Simulation summary

VPd3 [P63/mmc, #194] by HISS => net magnetic moment μ 0.00 Bohr magnetons per atom
NiPbF6 [R-3, #148] by SCAN => net magnetic moment μ 0.25 Bohr magnetons per atom
Fe3PtPdNi7 [Fmmm, #69], Fmmm atomic arrangement with 80% mixed pairs by DFT-PBEsol => net magnetic moment μ 1.19 Bohr magnetons per atom
Cu3As2O8 [P-1], -0.75% uniaxial strain along [100] by DFT-HSE06 (remark: not the ground state) => net magnetic moment μ 0.23 Bohr magnetons per atom
Sr2FeAsO6 [I4/m, #87], alternating spin-up and spin-down (101) planes by DFT-HSE06 => net magnetic moment μ 0.00 Bohr magnetons per atom
UPb3 [P4/mmm, #123] by DFT-r2SCAN => net magnetic moment μ 0.00 Bohr magnetons per atom
Na2OsCl6 [R-3], -1.5% biaxial strain in the (0001) plane by optPBE-vdW => net magnetic moment μ 0.22 Bohr magnetons per atom
Fe7Pt [I4/mmm] by PBEsol+SOC => net magnetic moment μ 2.35 Bohr magnetons per atom
GdBiSO2 [Cm, #8] by DFT-r2SCAN => net magnetic moment μ 1.40 Bohr magnetons per atom
tetragonal BFO by SCAN => net magnetic moment μ 0.00 Bohr magnetons per atom [experimental value: BiFeO3 (perovskite): saturation moment per atom = 0.01 μB (in a saturating field, 5 K, weak ferromagnetism of canted antiferromagnet, epitaxial film, SQUID magnetometry)]
Y2CoNi [P4/mmm, #123] by DFT (LDA) => net magnetic moment μ 0.00 Bohr magnetons per atom
Sr2NiO2Br2 [I4/mmm], spins ferromagnetic by rev-vdW-DF2 => net magnetic moment μ 0.09 Bohr magnetons per atom
Ba2SrRuS6 [I4/m, #87] by DFT-r2SCAN => net magnetic moment μ 0.00 Bohr magnetons per atom
Co4Ga [I4/m, #87], ε_biax = -1.2% in the (001) plane by DFT-r2SCAN => net magnetic moment μ 1.33 Bohr magnetons per atom
Fe7Ni2 [P-3m1], +2.4% biaxial strain in the (0001) plane by BEEF-vdW => net magnetic moment μ 2.17 Bohr magnetons per atom
Fe5Pt4Ni [P4/mmm] by DFT-HSE06 => net magnetic moment μ 1.93 Bohr magnetons per atom
Ga2CrTeO8 [Cmmm, #65], constrained to the In2CrTeO8 lattice by SOGGA11 => net magnetic moment μ 0.17 Bohr magnetons per atom
Co7Cu [Fm-3m] by DFT (LDA) => net magnetic moment μ 1.34 Bohr magnetons per atom
triiron aluminide (Fe3Al) [Fm-3m, #225], [110] axis strained by +1.5%, remaining dimensions unchanged by MS-B86bl => net magnetic moment μ 1.69 Bohr magnetons per atom [experimental value: unstrained Fe3Al (Fm-3m): saturation moment per atom = 1.3 μB]
P3-NaVS2, [11-20] axis strained by +2%, remaining dimensions unchanged by DFT-r2SCAN (remark: not the ground state) => net magnetic moment μ 0.50 Bohr magnetons per atom
MnNi2 [Cm, #8] by DFT-r2SCAN => net magnetic moment μ 0.07 Bohr magnetons per atom
Ti2TaV3C4 [P-3m1], at 16 GPa by DFT-HSE06 => net magnetic moment μ 0.24 Bohr magnetons per atom
BaIrGeO6 [P312, #149], ε_biax = +1% in the (0001) plane by vdW-DF-C09 => net magnetic moment μ 0.17 Bohr magnetons per atom
CrCo4Ga3 [P4/mmm, #123] by TASK => net magnetic moment μ 0.52 Bohr magnetons per atom [experimental value: CoCr0.25Ga0.75 (alloy): saturation moment per atom = 0.35 μB (0 K, quenched, bulk magnetic measurements)]
cubic perovskite BaRuO3 [Pm-3m], at 12 GPa by BLYP => net magnetic moment μ 0.24 Bohr magnetons per atom [experimental value: BaRuO3 (3C cubic perovskite, Pm-3m) at ambient pressure: saturation moment per atom = 0.16 μB]
PbReF6 [R-3m, #166] by PBEsol+SOC => net magnetic moment μ 0.36 Bohr magnetons per atom
BaCaMnO4 [Fmm2, #42] by ωB97X => net magnetic moment μ 0.00 Bohr magnetons per atom
titanium(III) oxyfluoride (TiOF) [P41212, #92], constrained to the VOF lattice by DFT-HSE06 => net magnetic moment μ 0.33 Bohr magnetons per atom
SmPt2Zn2 [P4/mmm, #123] by optPBE-vdW => net magnetic moment μ 1.18 Bohr magnetons per atom
V2MnSn5Si [C2, #5], ε_biax = +3.6% in the (001) plane by BEEF-vdW => net magnetic moment μ 0.48 Bohr magnetons per atom
Ca2MgCo2 [Immm] by r2SCAN+SOC => net magnetic moment μ 0.34 Bohr magnetons per atom
MnFe2Sn3 [Cmmm] by DFT-PBEsol => net magnetic moment μ 0.87 Bohr magnetons per atom